First-principles data

Q: What does GGA-PBEsol give for CaF2-type CoSi2 (at 6 GPa)?
A: The min. optical phonon freq. at Γ (imag. as negative) is 361.1 1/cm.

Experimentally, unstrained INa (Fm-3m) has a band gap of 5.9 eV (300 K, Tl-activated scintillator).
Q: What does HSE06@PBE give for rock-salt INa ((110) biaxial strain, ε = +1.6%)?
A: The theoretical bandgap is 4.52 eV.

Q: What does PET-MAD-S 1.6 (machine-learned potential) give for rhombohedral Cd5S2SeTe2 (R3m, No. 160) ([0001] axis strained uniaxially by -1.5%) (remark: without LO-TO splitting)?
A: The top zone-centre optical mode is 281 1/cm.

Q: What does GGA-PBEsol give for AlCZr2 MAX phase (P6_3/mmc, No. 194)?
A: The c33 is 236.6 GPa, the c44 is 93.78 GPa, the ν (Hill average) is 0.205, the longitudinal wave speed cL in a polycrystal is 6.953 km/s, the isotropic aggregate VS is 4.234 km/s and the ΘD (elastic) is 541.5 K.

Q: What does GGA-PBEsol give for a free-standing 2D crystal of Hf3S6Se2Sn (biaxial in-plane strain ε = +1.5%)?
A: The WF is 6.30 eV.

As measured, unstrained AlLaO3 (Pm-3m) has a volume of 11.11 Å³/atom (diffraction).
Task: estimate the GGA-PBEsol result for cubic AlLaO3 ([110] axis strained uniaxially by -1.5%).
Answer: volume 10.6 A^3/atom

Q: What does GGA-PBE give for hexagonal MnTe (manganese telluride) (P6_3/mmc, No. 194) ((11-20) biaxial strain, ε = +1%)?
A: The total magnetic moment per atom is 0.00 μ_B/atom.

Task: estimate the rev-vdW-DF2 result for Mo3VS7Se (P3m1).
Answer: density of states within about 0.4 eV of the Fermi energy 0.179 states/eV per atom, spin polarisation near the Fermi level -16.99 % and largest single-site spin moment (m_max) 0.688 Bohr magnetons

Q: What does GGA-PBE give for cubic intermetallic Ta7W (Im-3m, No. 229) ((001) biaxial strain, ε = +4.5%)?
A: The ρ is 16.28 g/cc, the average nearest-neighbor distance is 2.892 Å, the shortest Ta–neighbor distance in the first coordination shell is 2.892 Å, the longest Ta–X distance (X = first-shell neighbor) is 2.892 Å and the ε⊥ (normal to the (001) plane) is -5.387 %.

Q: What does DFT-LDA give for trigonal In5AlAs6 (indium aluminum arsenide) (P3m1, No. 156) ((0001) biaxial strain, ε∥ = -2.25%, ε⊥ = 0) (remark: doubtful)?
A: The strain energy is 13.33 meV/atom.

In experiments on unstrained C (diamond, Fd-3m), the electronic permittivity is 5.5 (table mostly at 300 K) and the refractive index is 2.42 (visible light). In experiments on unstrained C (graphite, P63/mmc), the size of the birefringence is 0.5 (single crystal).
Task: estimate the r2SCAN+D3(BJ)-ATM result for C (Fd-3m) (+3% biaxial strain in the (001) plane, other dimensions held).
Answer: min. optical phonon freq. at Γ (imag. as negative) 1244 1/cm, average ε∞ 5.890, zero-frequency electronic refractive index (directional average) 2.427 and extraordinary minus ordinary refractive index -0.070

Task: estimate the rev-vdW-DF2 result for rhombohedral C2In4Sn (R3m, No. 160).
Answer: volume 21.5 A^3/atom

Task: estimate the MACE-MPA-0 (machine-learned potential) result for trigonal InGaAlAs3 (indium gallium aluminum arsenide) (P3m1, No. 156).
Answer: c44 22.54 GPa, ν (Hill average) 0.313, Vickers hardness predicted by an empirical model 3.993 GPa, longitudinal wave speed cL in a polycrystal 4.525 km/s, isotropic aggregate VS 2.359 km/s and ΘD (elastic) 267.3 K

Task: estimate the GGA-PBE result for anatase TiO2 (I41/amd) (+2.4% biaxial strain in the (001) plane, other dimensions held).
Answer: strain energy 17.34 meV/atom and average in-plane stress (tensile positive) 9.675 GPa

Q: What does GGA-PBE give for trigonal SnO2 (tin oxide) (P3_121, No. 152) ((10-10) biaxial strain, ε∥ = +1%, ε⊥ = 0)?
A: The average nearest-neighbor distance is 1.969 Å, the shortest O–neighbor distance in the first coordination shell is 1.969 Å and the longest O–X distance (X = first-shell neighbor) is 1.976 Å.

In experiments on CSi (cubic, beta, F-43m), the formation enthalpy is -65.3 kJ/mol, or -0.338 eV/atom (298.15 K).
Task: estimate the PET-MAD-S 1.6 (machine-learned potential) result for 51R-CSi (R3m, No. 160).
Answer: formation energy from the elements -0.34 eV atom⁻¹

Q: What does rSCAN give for monoclinic GeHfSi3Ti3 (Pm, No. 6)?
A: The density of states within about 0.2 eV of the Fermi energy is 0.274 states/eV per atom.

Q: What does WC give for cubic intermetallic MgAl (Fd-3m, No. 227) (remark: doubtful)?
A: The density of states within about 0.2 eV of the Fermi energy is 0.422 states/eV per atom.

Task: estimate the GGA-PBE result for tetragonal GeSi14Sn (P-42m, No. 111) ((001) biaxial strain, ε = +0.8%).
Answer: length of lattice vector a 5.599 Å, c lattice constant 11.04 Å, ρ 2.805 g/cc, average nearest-neighbor distance 2.399 Å, shortest Si–neighbor distance in the first coordination shell 2.378 Å and longest Si–X distance (X = first-shell neighbor) 2.557 Å

Q: What does GGA-PBEsol give for tetragonal Fe4CoO5 (iron cobalt oxide) (I4/mmm, No. 139)?
A: The volume is 9.5 A^3/atom.

Q: What does GGA-PBEsol give for tetragonal GeO5W (I4mm, No. 107) (at 3 GPa)?
A: The length of lattice vector a is 5.036 Å, the c lattice constant is 8.681 Å, the ρ is 5.075 g/cc, the average nearest-neighbor distance is 1.792 Å, the shortest Ge–neighbor distance in the first coordination shell is 1.795 Å and the longest Ge–X distance (X = first-shell neighbor) is 1.800 Å.

Q: What does GGA-PBEsol give for wolframite-type NbO4Sc (P2/c, No. 13)?
A: The volume is 11.5 A^3/atom.

Q: What does GGA-PBE give for cubic Ga4N3P (P-43m, No. 215) (at 10 GPa)?
A: The volume is 13.0 A^3/atom.

Q: What does PET-OMAD-S (machine-learned potential) give for rock-salt TlBr (Fm-3m) (+2.4% uniaxial strain along [001])?
A: The strain energy is 2.654 meV/atom and the σ (uniaxial, tension positive) is 0.940 GPa.

Q: What does GGA-PBE give for rhombohedral intermetallic V2Mo4FeNi6 (R-3m, No. 166)?
A: The total magnetic moment per atom is 0.00 μ_B/atom.

Q: What does EAM (force field) give for orthorhombic intermetallic TiTa (Cmmm, No. 65)?
A: The volume is 17.9 A^3/atom.

Q: What does rVV10 give for trigonal Al4SSe3 (P3m1, No. 156)?
A: The hole conductivity effective mass (directional harmonic mean) is 0.436 m_e.

Q: What does GGA-PBE give for trigonal CNTa2Ti4 (P-3m1, No. 164)?
A: The formation energy from the elements is -0.73 eV atom⁻¹.

Experimentally, unstrained MgTe (β, wurtzite, P63mc) has a band gap of 3.49 eV (direct).
Task: estimate the GW (G0W0@PBEsol) result for wurtzite MgTe (P6_3mc, No. 186) ((10-10) biaxial strain, ε = -1.5%).
Answer: theoretical minimum direct band gap 3.496 eV

Task: estimate the GGA-PBEsol result for hexagonal MnNiP (manganese nickel phosphide) (P-62m, No. 189) ((10-10) biaxial strain, ε∥ = +2.4%, ε⊥ = 0) (remark: doubtful).
Answer: strain energy 16.36 meV/atom

Task: estimate the PBE+U result for EuY2Pt3Ge3 (Imm2).
Answer: largest single-site spin moment (m_max) 6.670 Bohr magnetons

Q: What does PBE+U give for FeSO4F (C2/c)?
A: The total magnetic moment per atom is 0.00 μ_B/atom.